| formula | space group | system | measured | method | remark | result |
|---|---|---|---|---|---|---|
| C2 Si1 Ti1 | P3m1 | nitrogen replacing carbon ($\mathrm{N_{C}}$) (site 8 of 8), substitution level 1/24 | - | SevenNet-0 (machine-learned potential) | - | energy of substitution -3.34 eV |
| Cu4 Rb1 S3 | P4/mmm | - | - | TPSS | doubtful | density of states within about 0.4 eV of the Fermi energy 0.417 states/eV per atom |
| emplectite (CuBiS$_2$) | - | (010) surface plane, film thickness 9.7 Å | - | PBEsol | - | ionization energy 4.80 eV |
| ZrTiSi2 | - | (100) film, about 8 Å thick (on the ordered crystal's own axes), with Ni for the outermost Ti | - | PBE | - | workfunction 4.06 eV |
| monoclinic InSe | C2/m | sheet, 3 layers | InSe (gamma, layered, R3m): optical gap = 1.69 eV (few layers, 3 layers, 300 K, photoluminescence) | HSE06@PBE | - | calculated VBM–CBM gap 1.95 eV |
| (11$\bar{2}$0)-oriented C1 N3 Nb2 Ta2 surface | P3m1 | film thickness 7.5 Å | - | r2SCAN | - | workfunction 4.36 eV |
| As1 Co2 S2 Sb1 | P2$_1$ | - | - | PBEsol | - | mean separation ⟨d⟩ between antimony and its 4 closest neighbors 2.457 Å; mean separation ⟨d⟩ between arsenic and its 4 closest neighbors 2.372 Å |
| B6 P1 | R$\bar{3}$m | - | a = 5.984, c = 11.85 Å (rhombohedral, hexagonal axes) | r2SCAN | - | unit-cell parameter a 5.978 Å; unit-cell edge length c 11.83 Å |
| (100)-oriented Al4 Cu1 Ru1 surface | P2$_1$/m | film thickness 12.4 Å | - | PBEsol | - | calculated VBM–CBM gap 0.00 eV |
| Ga4 N3 P1 | P3m1 | silicon replacing phosphorus ($\mathrm{Si_{P}}$), substitution level 1/4 | - | PBEsol | doubtful: it includes the strain energy of another functional's geometry | energy of substitution 1.03 eV |
| C1 N1 Ti2 | P$\bar{1}$ | neutral carbon vacancy ($\mathrm{V_{C}}$), 32-atom cell, μ$_i$ = μ$_i$(pure element) | - | r2SCAN | doubtful: it includes the strain energy of another functional's geometry | E$_f$ 1.05 eV |
| LiI | P63mc | (10-10) surface, 4.0 Å film | LiI (Fm-3m): electron affinity = 1.4 eV | PBE | - | EA 1.85 eV |